Computed values

r2SCAN+rVV10 run on Sn₂In₂Te₅ (space group P3̄m1) finished: formation energy = -0.3 eV per atom
SCAN+rVV10 run on ScTl₃C₃ (space group P6₃/mmc) (remark: doubtful: it includes the strain energy of another functional's geometry) finished: formation energy = 1.0 eV per atom
r2SCAN+D3(BJ) run on Ti₂Cu₃ (space group P4/nmm), ε_biax = +3.6% in the (001) plane, all other strains zero finished: magnetic moment = 0.1 μB per atom
DFT (PBEsol) run on Zn2Cd2S2SeTe (space group Aem2) finished: formation energy = -0.6 eV per atom
DFT (PBEsol) run on UCd₂O₅ (space group C2/c), (001) biaxial strain, ε = +3% finished: lowest optical phonon at the zone centre (negative if imaginary) = 59.21 cm⁻¹, mean electronic relative permittivity = 5.112, long-wavelength refractive index (mean over directions) = 2.261
DFT (PBEsol) run on Hf₃TiRh₄As₄ (space group Pm), keeping the Hf₃TiRh₄Si₄ lattice (remark: doubtful: the average over energy may be far from the value at the Fermi level itself, and can even change the other way) finished: density of states within about 0.4 eV of the Fermi level = 0.309 states/eV per atom
HSE06 hybrid DFT run on MgZnBiSbN₄ (space group Pc), (001) biaxial strain, ε = +2% finished: calculated smallest direct gap = 2.322 eV, median energy of the optical transitions = 5.459 eV
PBEsol+DMFT run on manganese aluminum (space group Pm3̄m), ε_biax = +2.4% in the (001) plane, all other strains zero finished: largest lasting moment of a d shell in the paramagnet = 2.129 μB, largest instantaneous moment of a d shell = 2.679 μB
HSE06 hybrid DFT run on Cu₄PbSiS₄Se₂ (space group Cm) (remark: doubtful: it includes the strain energy of another functional's geometry) finished: formation energy = -0.4 eV per atom
PET-OMAD-S+D3(BJ) (machine-learned potential) run on HfPtSSe3 (space group Cm) finished: lowest optical phonon at the zone centre (negative if imaginary) = 73.62 cm⁻¹
DFT (PBEsol) run on niobium(II) oxide (space group I4̄m2) finished: volume = 12 Å³ per atom; vs expt.: NbO (Pm-3m): volume 12.44 Å³/atom (diffraction)
DFT-LDA run on CaCrO₂ (space group P4/mmm), keeping the CaCuO₂ lattice finished: density of states within about 0.2 eV of the Fermi level = 0.690 states/eV per atom, mean Fermi velocity = 2.702 10⁵ m/s, spin polarisation near the Fermi level = 55.91 %, largest spin moment on one atom = 1.683 μB